Simulation summary

Within r²SCAN, Fe₂Co₄PbSi (R3̄m) (biaxial ε∥ = +1%, (0001) plane) is found to have a magnetic moment of 1.46 μB/atom.
bcc Fe (biaxial ε∥ = -1.5%, (001) plane) was studied in PBE, where its magnetic moment equals 2.16 μB/atom. Measurements on unstrained Fe (bcc, Im-3m) find a saturation moment per atom of 2.2 μB.
Within BLYP, K₂SrNiN₆O₁₂ (Fm3̄) (external pressure of 3 GPa) is found to have a magnetic moment of 0.09 μB/atom.
TiMoN2 (P3m1) was studied in WC, where its magnetic moment equals 0.00 μB/atom.
CoPd (Cmmm) (+2% axial strain in the [001] direction) was studied in PBEsol, where its magnetic moment equals 1.09 μB/atom. Measurements on unstrained CoPd (phase not stated) find a saturation moment per atom of 1.16 μB.
YFe₂BGe (Cmcm) was studied in PBE, where its magnetic moment equals 0.43 μB/atom.
MnFe2 (Fmmm) was studied in AM05, where its magnetic moment equals 1.73 μB/atom.
Mn3CrSiO7 (P63) was studied in PBE+U, where its magnetic moment equals 1.42 μB/atom.
Within LDA, Co5Ni3SiGe3 (P3m1) is found to have a magnetic moment of 0.00 μB/atom.
B2 PdMn was studied in PBE (remark: not the ground state), where its magnetic moment equals 2.22 μB/atom.
A freestanding sheet of VWTe₄ (same cell size and shape as TaWTe₄) was studied in WC, where its magnetic moment equals 0.15 μB/atom.
Within r²SCAN, CdI2-type MnI₂ (external pressure of 6 GPa) (remark: not the ground state) is found to have a magnetic moment of 1.67 μB/atom.
Ba6MnCo3O12 (C2) was studied in r²SCAN, where its magnetic moment equals 0.27 μB/atom.
Sr₂RuSnO₆ (P4/mcc) was studied in PBEsol, where its magnetic moment equals 0.20 μB/atom.
Within PBE, RbCuScN2 (P-4m2) (+2% uniaxial strain along [100]) is found to have a magnetic moment of 0.11 μB/atom.
A freestanding sheet of ordered VS₀.₅Se₁.₅ was studied in PW91, where its magnetic moment equals 0.27 μB/atom.